PET-OMat-S (machine-learned potential) gives wurtzite AlSb (P63mc) a Voigt–Reuss–Hill shear modulus of 28.14 GPa, a Hill-averaged Young's modulus of 70.38 GPa and a ΔE relative to the ZB phase of 3.63 meV per atom. In experiments on AlSb (F-43m), the shear modulus is 31.9 GPa and the Young's modulus is 83 GPa (polycrystal, 298 K).
PET-OMat-S (machine-learned potential) gives NiCo2FeB4 (Pm) a Voigt–Reuss–Hill shear modulus of 128.0 GPa, a Hill-averaged Young's modulus of 333.6 GPa, a ν_VRH of 0.303, a vL (polycrystal) of 7.872 km s⁻¹, an isotropic aggregate VS of 4.186 km s⁻¹ and a Debye characteristic temperature from elastic data of 701.2 K.